TaWN₂ (space group Imm2); MACE-MPA-0 (machine-learned potential); isotropic shear modulus μ (Hill approximation) 146.7 GPa; Hill Young's modulus EH 391.9 GPa; isotropic Poisson ratio (VRH) 0.336; longitudinal sound velocity vl (polycrystalline) 6.136 km s⁻¹; vt (polycrystal) 3.049 km s⁻¹; Debye characteristic temperature from elastic data 467.7 K
Ti4Co (space group Ibam); r2SCAN; atomic volume 15.9 Å³ per atom
Mo₂Se₃Te (space group P-6m2); r2SCAN+D3(BJ); electron effective mass m* 0.71 m_0
Pb₃Hg₂S₃Te₂ (space group I-4m2), at the lattice parameters of Cd₃Hg₂S₃Te₂; HSE06; calculated band gap 0.83 eV
HfSnS4 (space group C2/m), +3% biaxial strain in the (100) plane; sX-LDA; calculated band gap 0.46 eV
Ba₄Ge₂N₄Br₂ICl (space group P1); r2SCAN; atomic volume 29.1 Å³ per atom
U₃O₈ (space group Cmmm); HISS; maximum site-projected spin moment 0.846 Bohr magnetons
Sc2Ag2Cu2MgIn (space group P-4m2); HSE06; DOS within ~0.2 eV of EF 0.459 states/eV per atom
ZrNb₂Ti₃Ge₂Si (space group Amm2), -1.2% (010) biaxial strain; r2SCAN; atomic volume 16.5 Å³ per atom
MnPtCu₂ (space group P4/mmm), at 2.5 GPa; PBEsol+DMFT; maximum long-time d-shell magnetic moment in the paramagnetic phase 3.833 Bohr magnetons; highest instantaneous on-site magnetic moment of the d electrons 3.933 Bohr magnetons
Cs2Rh2NiS4 (space group Cmme); PET-OMAD-S (machine-learned potential); atomic volume 24.1 Å³ per atom
NbCoCu4 (space group F-43m), +1.5% biaxial strain in the (001) plane; r2SCAN; E_strain 5.480 meV per atom; average in-plane stress (tensile positive) 4.661 GPa
InGaSb2 (space group P-4m2); OFR2; enthalpy of formation 0.04 eV/atom
MnFe₂Pt₂Ni₅ (space group P4/mmm); PBEsol; atomic volume 11.9 Å³ per atom
HgF₂ (space group P4₂/mnm); PBEsol+U; atomic volume 16.7 Å³ per atom [observed: HgF2 (Fm-3m): volume 14.17 Å³/atom (diffraction)]
ScAuTe₂ (space group R-3m); MACE-MPA-0 (machine-learned potential); atomic volume 26.8 Å³ per atom